First-principles data

When MgAg<sub>2</sub>MnO<sub>4</sub> in P2/m (-1.5% (001) biaxial strain) is calculated with DFT-HSE06, the largest spin moment on one atom is 2.780 μB, the energy relative to the unstrained cell is 4.587 meV/atom and the mean in-plane stress, positive in tension is -4.270 GPa. When ZrCr<sub>2</sub>Pd<sub>9</sub> in P4/mmm is calculated with DFT-r2SCAN, the magnetic moment is 0.54 μB per atom. When CrInF<sub>6</sub> in R-3 is calculated with MACE-MPA-0 (machine-learned potential) (remark: without LO-TO splitting), the highest zone-center phonon is 605 cm⁻¹. We ran SevenNet-l3i5+D3(BJ) (machine-learned potential) on ordered Zn<sub>0.6</sub>Mg<sub>0.4</sub>S<sub>0.8</sub>Se<sub>0.2</sub> in I-4m2 and found that its shear modulus (Hill average) is 21.72 GPa, its Young's modulus (Hill average) is 58.86 GPa, its elastic constant C11 is 107.0 GPa, its elastic constant C12 is 37.11 GPa, its elastic constant C13 is 58.30 GPa and its elastic constant C33 is 86.43 GPa. When TlAt in Fm-3m is calculated with PBEsol+SOC, the electron effective mass is 0.14 electron masses. When inverse trirutile Cr<sub>2</sub>TeO<sub>6</sub> (treated as non-magnetic) is calculated with DFT-PBEsol, the volume is 10.4 Å³ per atom. Measurements on Cr2TeO6 (P42/mnm) find a volume of 10.35 Å³/atom (diffraction). When NpSn<sub>3</sub> in P4/mmm (under biaxial strain of +1.5% in the (100) plane, other dimensions fixed) is calculated with PBEsol+SOC, the density of states within about 0.4 eV of the Fermi level is 1.490 states/eV per atom, the largest spin moment on one atom is 3.278 μB and the largest orbital moment on one atom, in size is 3.007 μB. Measurements on unstrained NpSn3 (Pm-3m) find an ordered moment of 0.28 μB (for Np). We ran r²SCAN0 on ordered HgBe<sub>2</sub>Se<sub>1.5</sub>Te<sub>1.5</sub> in P3m1 and found that its calculated band gap is 1.48 eV.